DFT results

Al4NP2Bi (P-4m2), on the lattice of Al4NP2Sb
functional: DFT-LDA
wavenumber of the lowest-lying optical phonon at the Brillouin zone centre (negative if imaginary): 40.82 cm⁻¹

NaFeS$_{3}$ (#148), (0001) biaxial strain, ε = +2%
functional: PET-MAD-S 1.6 (machine-learned potential)
remark: doubtful: it relaxed to a cell whose proportions differ from the given one's by over 8%
elastic strain energy: 4.108 meV atom⁻¹
direction-averaged in-plane stress σ$_{ip}$ (positive for tension): 1.821 GPa

Rh$_{2}$PdAl (#123)
functional: hybrid DFT (HSE06)
calculated bandgap: 0.00 eV

MgLa$_{2}$TiO$_{6}$ (#12), +2.4% [001] uniaxial strain
functional: DFT (r2SCAN)
elastic strain energy: 5.893 meV atom⁻¹
uniaxial stress σ (positive in tension): 6.509 GPa

Al$_{7}$P$_{4}$As$_{3}$ (#146)
functional: DFT (PBEsol)
ε(0): 11.0

Nb$_{5}$V$_{2}$ (#166)
functional: TM
volume per atom: 16.6 Å³ per atom

MoRu$_{4}$Co (#146)
functional: PET-OMat-S (machine-learned potential)
VRH shear modulus G: 140.0 GPa
VRH-averaged elastic modulus E: 359.0 GPa
elastic modulus C$_{11}$: 461.7 GPa
elastic modulus C$_{12}$: 181.9 GPa
elastic modulus C$_{13}$: 171.6 GPa
elastic modulus C$_{33}$: 498.9 GPa

Ge3Si (P3m1), -2% biaxial strain in the (0001) plane
functional: DFT (PBEsol)
remark: doubtful: the gap is so narrow that the bands may be crossed or inverted
calculated direct gap E$_{g}$,dir: 0.305 eV

Sn$_{3}$S$_{2}$Se$_{4}$ (#164), (0001) biaxial strain, ε = +3%
functional: r2SCAN+D3(BJ)
volume per atom: 25.9 Å³ per atom

V$_{5}$Mo (#65)
functional: PET-OMat-S (machine-learned potential)
volume per atom: 13.8 Å³ per atom

MgCuZn (Pm)
functional: DFT (r2SCAN)
volume per atom: 14.8 Å³ per atom

3R-molybdenum ditelluride
functional: hybrid DFT (HSE06)
calculated direct gap E$_{g}$,dir: 1.488 eV
lab value: MoTe2 (P63/mmc): smallest direct gap 1.06 eV (roughly, as the A exciton's energy, at an unstated temperature, by spectroscopic ellipsometry, on exfoliated multilayer flakes)